Simulation summary

antiperovskite ClNa₃O was studied in HSE06@PBE, where its calculated smallest direct gap equals 3.669 eV. AlGaIn₂O₆ in #187 (+4.5% shear deformation between [0001] and [11-20]) was studied in HSE06@PBE, where its calculated smallest direct gap equals 3.418 eV. OSZn₂ in #8 (+3% shear deformation between [001] and [100]) was studied in PBE, where its calculated smallest direct gap equals 1.310 eV. Within PBEsol, YAl2N3 in Cmcm is found to have a calculated smallest direct gap of 1.957 eV. monoclinic sodium hydroxide (under biaxial strain of +2.25% in the (010) plane, other dimensions fixed) was studied in HSE06@PBE, where its calculated smallest direct gap equals 4.657 eV. Within HSE06, Mo₂STe₃ in #44 (-0.5% biaxial strain parallel to (010)) is found to have a calculated smallest direct gap of 1.047 eV. Within PBE+D3(BJ), HfZrS4 in P-3m1 (+2.4% biaxial strain in the (0001) plane, other dimensions held) is found to have a calculated smallest direct gap of 1.323 eV. Ge₆Si₅Zr in #8 was studied in r2SCAN (remark: doubtful: the gap is so narrow that the bands may be crossed or inverted), where its calculated smallest direct gap equals 0.365 eV. In₃N₆Sc₂Y in #12 was studied in MS2, where its calculated smallest direct gap equals 0.614 eV. zinc-blende lithium bromide was studied in PBEsol, where its calculated smallest direct gap equals 4.857 eV. When LiBr (Fm-3m) is measured, the optical gap is 7.2 eV (lowest absorption peak). Within HSE06, In₂N₅Sc₂Y in #44 (-0.8% biaxial strain parallel to (001)) is found to have a calculated smallest direct gap of 2.317 eV. LuAlO3 in R3c was studied in rSCAN, where its calculated smallest direct gap equals 6.034 eV. Sn6Pb2SSe5Te2 in Pm was studied in PBE0@PBE, where its calculated smallest direct gap equals 1.895 eV. Within GW (G0W0 from PBE), LiNbO3-type zinc metagermanate in #161 (+2% biaxial strain parallel to (10-10)) is found to have a calculated smallest direct gap of 2.543 eV. rock-salt barium sulfide (+2% [110] uniaxial strain) was studied in GW (G0W0 from LDA), where its calculated smallest direct gap equals 3.590 eV. When unstrained BaS (NaCl structure, Fm-3m) is measured, the smallest direct gap is 3.94 eV (2 K, at X). Within LDA, Mg₂O₃Zn in #139 (-0.8% [100] uniaxial strain) is found to have a calculated smallest direct gap of 3.347 eV. Within HSE06@PBE, AgFSeSr in #129 is found to have a calculated smallest direct gap of 1.973 eV. Within HSE03, Cd₃Te₄Zn in #215 is found to have a calculated smallest direct gap of 1.716 eV. Ga₈SSe₇ in #156 (under biaxial strain of -3.6% in the (0001) plane, other dimensions fixed) was studied in PBE+D3(BJ), where its calculated smallest direct gap equals 1.543 eV. AlBi₂LaO₆ in #31 was studied in r2SCAN+D4, where its calculated smallest direct gap equals 2.488 eV. tetragonal perovskite barium titanate was studied in HSEsol, where its calculated smallest direct gap equals 3.646 eV. In experiments on BaTiO3 (P4mm), the smallest direct gap is 3.05 eV (tetragonal, single crystal, 298 K, from k^2 extrapolation, optical absorption edge). Within PBE0@PBE, a free-standing 2D crystal of molybdenum ditelluride (MoTe₂) is found to have a calculated smallest direct gap of 2.280 eV. HgMgTe₃Zn in #156 (-1.5% biaxial strain parallel to (0001)) was studied in PBE0@PBE, where its calculated smallest direct gap equals 1.752 eV. Within PBEsol, GeO₄Si in #1 is found to have a calculated smallest direct gap of 4.230 eV.